First-principles data

Formula, Space group, Case, measured, Functional, Theoretical minimum direct band gap [eV]
rutile SnO2, P42/mnm, -, "band gap 3.8 eV (rutile, powder, UV-vis-NIR diffuse reflectance)", GGA-PBE, 0.631
Pb2SnHfO6, R3m, -, -, GGA-PBEsol, 2.934
Al2InN3, No. 36, +2% equibiaxial strain in (001), -, PBE0@PBE, 3.836
KLiTa2O6, Pmm2, +0.8% uniaxial strain along [010], -, GGA-PBE, 2.270
GaIn2As3, No. 44, -1% equibiaxial strain in (001), -, mBJ, 0.539
C7Si, No. 156, -, -, PBE0@PBE, 5.307
ZrHfSi2O8, No. 119, "+1.6% (001) biaxial strain, out-of-plane dimension fixed", -, PBE0@PBE, 7.731
NaLiNb2O6, R3, -, -, revPBE, 3.236
Sc2O2Se, I4/mmm, at 5 GPa, -, HSE, 3.219
Al2InScN4, No. 156, -1% equibiaxial strain in (10-10), -, GW (G0W0 from PBE), 2.559
α-Ge3N4, -, -, -, HSE06@PBE, 3.734
Sb2SeTe2, -, two-dimensional (2D) nanosheet, -, HSE, 1.242